ZrRuSi (P4/nmm, tetragonal) was studied in MACE-MPA-0 (machine-learned potential), where its ΔE relative to Pnma equals 134.9 meV/atom.
ZrNbMn2 (I41/amd, tetragonal) (spins ferromagnetic) was studied in GGA-PBEsol, where its density of states N(E) averaged over approximately EF ± 0.4 eV equals 0.874 states/eV per atom, its spin polarization near the Fermi level equals -16.42 % and its highest spin magnetic moment among all atomic sites equals 0.277 μ_B.
Within vdW-DF, Zr2CuAu3 (P4mm, tetragonal) is found to have a computed energy gap of 0.0 eV.
HfZr (P-6m2) (+1% biaxial strain in the (0001) plane) was studied in r²SCAN, where its density of states N(E) averaged over approximately EF ± 0.2 eV equals 0.764 states/eV per atom, its Fermi-surface average of vF equals 3.804 10⁵ m/s, its E(ε) − E(0) equals 2.667 meV/atom and its average in-plane stress (tensile positive) equals 1.967 GPa.
FeCo4Pt (P6/mmm, hexagonal) (+4.5% shear strain between [0001] and [11-20]) was studied in r²SCAN (remark: doubtful: the average over energy may be far from the value at the Fermi level itself, and can even change the other way), where its density of states N(E) averaged over approximately EF ± 0.2 eV equals 0.731 states/eV per atom.
BeZn2Se2Te (P3m1, trigonal) (+2.25% biaxial strain in the (10-10) plane, other dimensions held) was studied in GGA-PBEsol, where its hole effective mass (harmonic mean over directions) equals 0.282 m₀, its E(ε) − E(0) equals 9.765 meV/atom and its average in-plane stress (tensile positive) equals 3.089 GPa.
Os9O10 (P-1) was studied in r²SCAN, where its volume equals 11 Å³/atom.
Within MACE-MPA-0 (machine-learned potential), Ti5Au7 (C2/m, monoclinic) is found to have a ΔEf of -0.4 eV per atom.
Within HSE, NdPd2Sn2 (I4/mmm, tetragonal) (remark: doubtful: the cell isn't fully relaxed) is found to have a density of states N(E) averaged over approximately EF ± 0.2 eV of 1.023 states/eV per atom, a spin polarization near the Fermi level of 52.98 % and a highest spin magnetic moment among all atomic sites of 3.645 μ_B.
Within r²SCAN, L10 FeNi (at 4 GPa) is found to have a magnetic moment per atom of 1.7 μB per atom. Experiment gives Fe0.5Ni0.5 (alloy, Fm-3m) at ambient pressure a saturation moment per atom of 1.65 μB (magnetisation).
Within RS-DDH, SrCuSeF (P4/nmm, tetragonal) (+1.5% biaxial strain in the (001) plane) is found to have a computed energy gap of 2.5 eV. Measurements on SrCuSeF (P4/nmm) find an optical gap of 2.8 eV (at an unstated temperature, by optical transmission, on a film).
RTP (RbTiPO5) (at 5 GPa) was studied in r²SCAN (remark: without LO-TO splitting), where its highest Γ-point phonon frequency equals 1145 cm^-1.
A 2D sheet of ordered Hf0.8Zr0.2Se2 was studied in DFT-LDA, where its ionization potential (IP) equals 5.8 eV.
Within LAK, AgInSe2 (P42/m) (+1% uniaxial strain along [100], other dimensions held) is found to have a hole effective mass (harmonic mean over directions) of 1.133 m₀.
Li2CaAg2As2 (R-3m, rhombohedral) (+1.5% uniaxial strain along [0001], other dimensions held) was studied in r²SCAN, where its mean nearest-neighbor separation equals 2.699 Å, its shortest Ag–neighbor distance in the first coordination shell equals 2.596 Å and its longest Ag–neighbour distance in the first coordination sphere equals 2.744 Å.
Within optB86b-vdW, Rh3Li2 (R-3m, rhombohedral) is found to have a computed energy gap of 0.0 eV.
Within AM05, Zr4RuSi4 (C2/m) (+3.6% shear strain between [010] and [001]) is found to have a density of states N(E) averaged over approximately EF ± 0.2 eV of 0.480 states/eV per atom.
Within r²SCAN, Ta5Ag3 (C2/m) (+1.6% biaxial strain in the (010) plane) is found to have a volume of 18 Å³/atom.
Within RPA@PBEsol, MnRhCoGe (F-43m, cubic) (remark: doubtful: it includes the strain energy of another functional's geometry) is found to have a ΔEf of -0.4 eV per atom.
Within GGA-PBEsol, Pd2Ni (I4/mmm, tetragonal) (spins alternating (101) planes) is found to have a density of states N(E) averaged over approximately EF ± 0.4 eV of 1.802 states/eV per atom, a highest spin magnetic moment among all atomic sites of 0.684 μ_B and a total energy relative to the FM-initialised calculation of 74.02 meV per Ni atom.
Within vdW-DF-cx, MnCo2Tl3 (P4/mmm, tetragonal) is found to have a density of states N(E) averaged over approximately EF ± 0.2 eV of 0.970 states/eV per atom, a spin polarization near the Fermi level of -36.02 % and a highest spin magnetic moment among all atomic sites of 3.400 μ_B.
hexagonal K3Bi (P63/mmc) (at 2 GPa) was studied in DFT-LDA, where its volume equals 37 Å³/atom. Experiment gives K3Bi (P63/mmc) at ambient pressure a volume of 45.17 Å³/atom (diffraction).
Ba2WGaO6 (Fm-3m, cubic) was studied in rSCAN, where its density of states N(E) averaged over approximately EF ± 0.2 eV equals 0.652 states/eV per atom.
BaAsTe2F (C2/m, monoclinic) was studied in HSE06+D3(BJ), where its ΔEf equals -1.6 eV per atom.